Simulation summary

Within r²SCAN, BiLa4P2Te [P2/m, #10] is found to have a volume per atom of 31.4 A^3/atom. CsF7HI [P-1, #2] was studied in PET-MAD-S 1.6 (machine-learned potential), where its volume per atom equals 16.4 A^3/atom. When it is measured, the volume is 16.32 Å³/atom (120 K, diffraction). H4Lu3O4ScSe4 [Cm, #8] was studied in HSE, where its volume per atom equals 15.7 A^3/atom. Within GGA-PBEsol, AlLaZn [C2/m, #12] is found to have a volume per atom of 22.2 A^3/atom.